DFT results

Ti3MoWRh [I4/mmm] by SG4 -> formation energy -0.3 eV/atom
Zr3SnN [Cmcm], (100) surface, 3.4 Å film by r²SCAN -> E_surf 1.7 J/m²
Sc4ZrCu5(1 1 0) slab [P4/mmm, No. 123], film thickness 9.0 Å by r²SCAN -> E_vac − EF 3.6 eV
Ga7AlP6As2 [Cmm2, No. 35], Te at the As position, 1 of 4 replaced by HSE -> theoretical widest gap in the density of states around EF 1.809 eV, theoretical ε(lowest unoccupied) − ε(highest occupied) 0.000 eV
BaMnPtO6(11-20) slab [P312, No. 149], film thickness 7.7 Å by r²SCAN -> E_vac − EF 5.9 eV
CaAs2 [Pnma], (010) surface, 9.4 Å film by mTASK -> ionization energy 3.7 eV
GeBi4Te7 [P-3m1, No. 164], Er at the Bi position (site 2 of 2), 1 of 12 replaced by HSE (remark: doubtful) -> theoretical widest gap in the density of states around EF 1.030 eV; vs experiment: undoped GeBi4Te7 (P-3m1): band gap = 0.21 eV (powder, temperature dependence of resistivity in the intrinsic region)
Pb2SnS2Se [Pm, No. 6], neutral Se monovacancy (next to 4 Pb and 2 Sn), 24-atom simulation cell by HSE -> theoretical ε(lowest unoccupied) − ε(highest occupied) 0.000 eV
Sb6SeTe8, neutral Sb monovacancy (next to 1 Se and 5 Te) in a sheet, 30-atom simulation cell by GGA-PBEsol -> E_vac − EF 4.5 eV
TiRuGe [Pnma], Si substituting for Ge, 1 in 8 by HSE (remark: doubtful: the cell isn't fully relaxed) -> electronic DOS in a window of about ±0.4 eV centered on the Fermi energy 0.192 states/eV per atom
Ba2PdSn6(10-10) slab [P-3m1, No. 164], film thickness 17.8 Å by r2SCAN+SOC -> E_vac − EF 3.0 eV
La3CdAlS7 [P63, No. 173], neutral native Cd interstitial, 24-atom cell, μi = μi(pure element) by MACE-MPA-0 (machine-learned potential) -> formation energy E_f 2.4 eV